DFT results

Q: What does DFT (LDA) give for Al [Fm-3m] (remark: doubtful)?
A: The density of states within about 0.4 eV of the Fermi level is 0.369 states/eV per atom, the shear modulus (Hill average) is 29.80 GPa, the Young's modulus (Hill average) is 79.86 GPa, the elastic constant C11 is 108.9 GPa, the elastic constant C12 is 70.11 GPa and the Poisson's ratio (Hill average) is 0.340.
Measurements on it find a shear modulus of 26 GPa (fcc), a Young's modulus of 70.3 GPa (293 K), a C11 of 106.75 GPa (single crystal, 298 K), a C12 of 60.9 GPa (fcc, single crystal, 298 K) and a Poisson's ratio of 0.34.